Calculated properties

trigonal Ti2C (R-3m, no. 166) by PBE => resistivity times mean free path, ρλ (in the basal plane) 10.48 10⁻¹⁶ Ω m², resistivity times mean free path, ρλ (along c) 19.72 10⁻¹⁶ Ω m²
Ta2Mo3 (R-3m, no. 166) by r2SCAN => bulk modulus 247 GPa
Mo2Al3 (I4/mmm, no. 139) by PBE => volume 15 Å³/atom
AlB2-type TaB2 (P6/mmm, no. 191), -3% biaxial strain in the (11-20) plane, other dimensions held by PET-MAD-S 1.6 (machine-learned potential) => lowest optical phonon at the zone centre (negative if imaginary) 441.6 cm⁻¹
alpha-quartz-type BeF2 by PET-OMAD-S (machine-learned potential) => volume 11 Å³/atom; vs expt.: volume = 11.21 Å³/atom (100 K, diffraction)
WNbGeSi3 (P4mm, no. 99) by r2SCAN => volume 14 Å³/atom
ZrTaSi (Ima2, no. 46) by PBEsol => volume 17 Å³/atom
AlBP2 (P3m1, no. 156), +0.5% biaxial strain in the (11-20) plane by PBEsol on HSE06 bands+SOC => electron mobility at 300 K (mean over directions) 647.9 cm²/(V s), electron mobility at 300 K (in the strained plane, on average) 730.6 cm²/(V s), electron mobility at 300 K (normal to the strained plane) 482.4 cm²/(V s), hole mobility at 300 K (mean over directions) 332.8 cm²/(V s), hole mobility at 300 K (in the strained plane, on average) 197.0 cm²/(V s), hole mobility at 300 K (normal to the strained plane) 604.4 cm²/(V s)
rock-salt RbCl (Fm-3m) by PW91 => mean electron effective mass 0.43 m_e; vs expt.: electron mass = 1.038 m_e (polaron mass, low temperature, cyclotron resonance)
LuAuGe (P63mc) by SevenNet-0 (machine-learned potential) => volume 20 Å³/atom; vs expt.: volume = 19.68 Å³/atom (diffraction)
ordered LiBr0.75Cl0.25 (Pm-3m, no. 221) by PBEsol => transverse speed of sound in a polycrystal 2.452 km/s, elastic Debye temperature 303.2 K
zinc-blende ZnS (F-43m) by PBEsol => longitudinal speed of sound in a polycrystal 5.455 km/s, transverse speed of sound in a polycrystal 2.865 km/s, elastic Debye temperature 356.0 K; vs expt.: longitudinal speed of sound = 5.4 km/s (from the elastic moduli and density), transverse speed of sound = 2.56 km/s (sphalerite), Debye temperature = 315 K (zincblende)
AlN, -1.5% biaxial strain in the (0001) plane by LDA => mean electron effective mass 0.33 m_e
VNbCN (Pmm2, no. 25) by PBE => density of states within about 0.2 eV of the Fermi level 0.730 states/eV per atom, mean Fermi velocity 2.599 10⁵ m/s
TiH2 (I4/mmm, no. 139), on the lattice of ZrH2 by PBEsol => density of states within about 0.2 eV of the Fermi level 0.397 states/eV per atom, mean Fermi velocity 2.361 10⁵ m/s, Drude plasma energy (mean over directions) 2.689 eV, Drude plasma energy (in the basal plane) 2.618 eV, Drude plasma energy (along c) 2.826 eV, resistivity times mean free path, ρλ (mean over directions) 20.32 10⁻¹⁶ Ω m²
Al4P3N (R3m) by PET-MAD-S 1.6 (machine-learned potential) => formation energy -0.7 eV/atom
CaSn (Cmcm, no. 63), on the lattice of BaSn by optB88-vdW => density of states within about 0.2 eV of the Fermi level 0.514 states/eV per atom, mean Fermi velocity 4.039 10⁵ m/s
6H-SiC (P63mc), -0.8% uniaxial strain along [0001] by GFN1-xTB (tight binding) => volume 11 Å³/atom; vs expt.: unstrained SiC (6-layer polytype, P63mc): volume = 10.36 Å³/atom (diffraction)
ordered Cd0.5Zn0.5S0.5Se0.5 (P3m1, no. 156) by PET-OMAD-S (machine-learned potential) => formation energy -0.7 eV/atom
Ti2CO (R-3m, no. 166) by MACE-MPA-0 (machine-learned potential) => bulk modulus 213 GPa
Rb2ClF (P4/mmm) by PBE => volume 32 Å³/atom
Li3As (P63/mmc, no. 194) by PBE => mean electron effective mass 0.29 m_e
WC-type NbN, -2% biaxial strain in the (11-20) plane by PET-OMAD-S (machine-learned potential) => lowest optical phonon at the zone centre (negative if imaginary) 520.8 cm⁻¹
LaRh2Si2 (I4/mmm, no. 139) by r2SCAN => volume 18 Å³/atom
RuRh (P-3m1) by r2SCAN => lowest optical phonon at the zone centre (negative if imaginary) 111.5 cm⁻¹
ordered In0.5Ga0.5N (R-3m, no. 166), -2% biaxial strain in the (0001) plane by PBE+D3 => volume 11 Å³/atom
C15 CaNi2, on the lattice of YNi2 by PBEsol => net magnetic moment 0.0 μB/atom
Ti2CuAl (P4/mmm, no. 123) by vdW-DF (remark: doubtful) => mean Fermi velocity 2.314 10⁵ m/s
AlBAs2 (R3m, no. 160), at 15 GPa by PBEsol => lattice constant a 3.495 Å, lattice constant c 18.09 Å, density 4.883 g/cm³, mean distance to the nearest neighbour 2.100 Å, shortest distance from B to its first shell of neighbours 2.006 Å, longest distance from B to its first shell of neighbours 2.106 Å
MgO, +1.5% shear strain between [001] and [110] by HSE06@PBE => calculated band gap 6.4 eV; vs expt.: unstrained MgO (Fm-3m): band gap = 8.0 eV (probably optical gap)
AlSb, +3% uniaxial strain along [001] by PBE => volume 31 Å³/atom; vs expt.: unstrained AlSb (F-43m): volume = 28.86 Å³/atom (diffraction)
ordered AlAs0.5P0.5 (R-3m, no. 166) by r2SCAN => density of states within about 0.2 eV of the Fermi level 0.289 states/eV per atom, mean Fermi velocity 6.864 10⁵ m/s, shear modulus (Hill average) 56.19 GPa, Young's modulus (Hill average) 141.8 GPa, elastic constant C11 174.2 GPa, elastic constant C12 65.34 GPa